Computed values

We ran the RPA on the volume (on r2SCAN's orbitals) on rutile MnO2 and found that its equilibrium volume V0 within the random phase approximation (RPA) is 9.31 Å^3/atom. In the lab, MnO2 (P42/mnm) shows a volume of 9.21 Å³/atom (diffraction).
We ran r2SCAN on Mn5SiC (Cmcm) and found that its mean atomic volume is 11.2 Å^3/atom. Experiment gives Mn5SiC (Cmc21) a volume of 11.16 Å³/atom (diffraction).
When a (201) slab of SeI3 (C2/m) is calculated with r2SCAN+rVV10, the surface energy σ is 0.12 J/m².
We ran HSE06 on Ba3Hf2O7 (I4/mmm) and found that its computed bandgap is 5.18 eV.
We ran diffusion Monte Carlo on cohesion (with LDA's fixed nodes) on Li2BaTe2 (P-3m1) and found that its cohesive energy E_coh from diffusion quantum Monte Carlo is 3.58 eV atom⁻¹.
We ran r2SCAN on LiFeAlH6 (P63) and found that its G is 31 GPa and its elastic modulus is 76 GPa.
When LaNi2Al5 (Immm) is calculated with r2SCAN, the crystal density is 4.78 g/cm3, the energy above the convex hull of competing phases is -33 meV/atom, the cohesive energy (E_coh) is 4.54 eV atom⁻¹ and the total DOS at the Fermi energy is 0.31 per eV per atom.
We ran r2SCAN on RbOH (P21/m) and found that its ΔHf is -1.39 eV atom⁻¹. Experiment gives it a formation enthalpy of -98.9 kcal/mol (298 K).
We ran r2SCAN on Mn2FeAl3 (P4/mmm) and found that its bulk modulus B is 120 GPa.
We ran r2SCAN+rVV10 on a (01-6) slab of ZnCr2F12 (P-1) and found that its surface energy σ is 0.19 J/m².
When Zr3AlO (Cmcm) is calculated with r2SCAN, the G is 81 GPa and the elastic modulus is 205 GPa.
When Sc3P2 (Pnma) is calculated with r2SCAN, the ΔHf is -1.43 eV atom⁻¹.